First-principles data

## AlBa$_{6}$Sb$_{2}$ [P-62m]
r2SCAN+rVV10 results
volume per atom: 42.4 Å3/atom

## MnO$_{3}$Zn [C2/m]
r2SCAN+U results
volume per atom: 10.2 Å3/atom

## GaIrSc$_{2}$ [P4/mmm]
DFT (r2SCAN) results
volume per atom: 17.6 Å3/atom

## Al$_{3}$Sc$_{2}$ [Fdd2]
DFT (r2SCAN) results
volume per atom: 19.2 Å3/atom

## I$_{4}$KNaRb$_{2}$ [P2/m]
r2SCAN+rVV10 results
volume per atom: 43.1 Å3/atom

## AlInMgZr [Pmmm]
DFT (r2SCAN) results
volume per atom: 19.8 Å3/atom

## Cu$_{2}$RbSc$_{3}$Te$_{6}$ [C2/m]
r2SCAN+rVV10 results
volume per atom: 28.6 Å3/atom

## CuIr$_{4}$Rh$_{5}$ [P4/mmm]
DFT (r2SCAN) results
volume per atom: 13.7 Å3/atom

## Ag$_{2}$PS$_{3}$ [P2$_{1}$2$_{1}$2$_{1}$]
DFT (r2SCAN) results
volume per atom: 20.6 Å3/atom
measured: volume = 20.21 Å³/atom (diffraction)

## AsCaGeRu$_{2}$ [I4mm]
DFT (r2SCAN) results
volume per atom: 18.0 Å3/atom

## Br$_{6}$Cl$_{2}$Na$_{6}$V [Fm-3m]
r2SCAN+U+rVV10 results
volume per atom: 25.4 Å3/atom

## Ca$_{4}$FeGa$_{3}$O$_{10}$ [P2$_{1}$/c]
r2SCAN+U results
volume per atom: 12.2 Å3/atom

## beta-Cl$_{4}$Re [P2/c]
r2SCAN+rVV10 results
volume per atom: 23.7 Å3/atom

## TaOBr2Cl [C2/m]
r2SCAN+rVV10 results
volume per atom: 24.7 Å3/atom

## Al$_{9}$RhSr [P6$_{3}$/mmc]
DFT (r2SCAN) results
volume per atom: 18.5 Å3/atom

## Co$_{3}$F$_{8}$Zn [C222]
r2SCAN+U results
volume per atom: 13.1 Å3/atom

## T2-B$_{2}$Mo$_{5}$Si
DFT (r2SCAN) results
volume per atom: 12.6 Å3/atom
measured: volume = 12.46 Å³/atom (diffraction)

## La$_{2}$LiNaO$_{12}$Ti$_{4}$ [P1]
DFT (r2SCAN) results
volume per atom: 11.6 Å3/atom

## HoKSe$_{3}$Zn [Cmcm]
r2SCAN+rVV10 results
volume per atom: 26.4 Å3/atom

## Cl$_{6}$InPuSr [P-31c]
r2SCAN+U results
volume per atom: 34.5 Å3/atom

## Br$_{6}$CaKPm [P-31c]
r2SCAN+rVV10 results
volume per atom: 36.2 Å3/atom

## Br$_{2}$HgNa$_{2}$O [Cmcm]
r2SCAN+rVV10 results
volume per atom: 25.8 Å3/atom

## Br$_{8}$Na$_{2}$NpSr [P2/m]
r2SCAN+rVV10 results
volume per atom: 33.5 Å3/atom

## ScRu2Sn [P4/mmm]
DFT (r2SCAN) results
volume per atom: 16.4 Å3/atom